Calculated properties

Cd5ZnS5Se in P31m / PBE0 / computed minimum vertical band gap 2.866 eV
Ga in I-43d, +1.6% uniaxial strain along [111], other dimensions held / DFT-r2SCAN / average nearest-neighbor distance 2.798 Å / min. Ga–1NN distance 2.798 Å / d_max from Ga to its first coordination shell 2.820 Å
In2SeS, two-dimensional structure, uniaxial ε = +2.4% along the shortest lattice translation / DFT-PBE (remark: doubtful) / electron affinity 4.69 eV
w-boron nitride in P63mc, [11-20] axis strained by +3%, remaining dimensions unchanged / DFT-PBEsol (remark: without LO-TO splitting) / top zone-centre optical mode 1099 cm⁻¹; vs expt.: unstrained BN (hexagonal layered (h-BN), P63/mmc): highest zone-centre phonon = 1365 cm⁻¹ (powder, Raman spectroscopy)
NbTa2TiO8 in Immm, at p = 6 GPa / DFT-PBEsol / D(E) averaged from about 0.4 eV below to about 0.4 eV above E_F 0.506 states/eV per atom
GeSb2Se4, two-dimensional structure, in-plane uniaxial ε = -1%, ⊥ shortest lattice translation / rev-vdW-DF2 (remark: doubtful) / electron affinity 4.92 eV
TlCl (thallium chloride) in Fm-3m, [001] axis strained by +2.25%, remaining dimensions unchanged / DFT-PBEsol / computed E_g 2.48 eV; vs expt.: unstrained TlCl (Pm-3m): band gap = 3.2 eV (single crystal, luminescence excitation spectra)
Ti2Hf3N5 in R-3m / MACE-MPA-0 (machine-learned potential) / ΔH_f -1.79 eV per atom
Au3Ni in Pm-3m, on the lattice of Pt3Ni / DFT-PBEsol (remark: doubtful) / D(E) averaged from about 0.2 eV below to about 0.2 eV above E_F 0.468 states/eV per atom
Mg2GeSiO6 in R3, under biaxial strain of -1.2% in the (0001) plane / r2SCAN+D3(BJ) / computed minimum vertical band gap 5.827 eV
Ta2LiKO6 in R32 / rSCAN / computed minimum vertical band gap 2.686 eV
SnZrTe4, two-dimensional structure / DFT-r2SCAN / lowest q = 0 optical phonon frequency ν_opt (minus sign if imaginary) 14.30 cm⁻¹
Ni5Ru3Ge2Si2 in P3m1 / DFT-PBEsol / D(E) averaged from about 0.4 eV below to about 0.4 eV above E_F 0.627 states/eV per atom
Ge3C in C2/m, -2% biaxial strain in the (010) plane / DFT-r2SCAN / cell volume per atom 16.3 Å^3/atom
VTaAl2O8 in P2 / DFT-PBE / ΔH_f -2.73 eV per atom
Na6CTe in Pmmm / DFT-PBE / D(E) averaged from about 0.2 eV below to about 0.2 eV above E_F 0.258 states/eV per atom
rocksalt titanium carbide in Fm-3m, uniaxial [001] strain of +1% / DFT-PBEsol / D(E) averaged from about 0.2 eV below to about 0.2 eV above E_F 0.151 states/eV per atom / mean Fermi speed 5.622 10⁵ m/s / E(ε) − E(0) 1.236 meV/atom / σ (uniaxial, tension positive) 4.842 GPa
Rh2MnCuF12 in P-1 / HSEsol (remark: not the ground state) / maximum local spin moment 2.860 μ_B
AlGa4As5 in I-4 / PET-OMat-S (machine-learned potential) / bulk modulus K 61 GPa
HgNaP in P63mc / DFT-PBEsol / bulk modulus K 33 GPa
In2PAs in Cm / LAK (remark: doubtful: it includes the strain energy of another functional's geometry) / ΔH_f -0.45 eV per atom
Sn4Ni3 in C2/m, uniaxial [001] strain of -1% / MACE-MPA-0 (machine-learned potential) / cell volume per atom 18.3 Å^3/atom; vs expt.: unstrained Sn4Ni3 (C2/m): volume = 17.86 Å³/atom (diffraction)
Sn5Se2Te3 in R-3m / DFT-PBEsol / ΔH_f -0.35 eV per atom
Ge2ZrSnO6 in P4/mmm / DFT-PBE / computed E_g 1.54 eV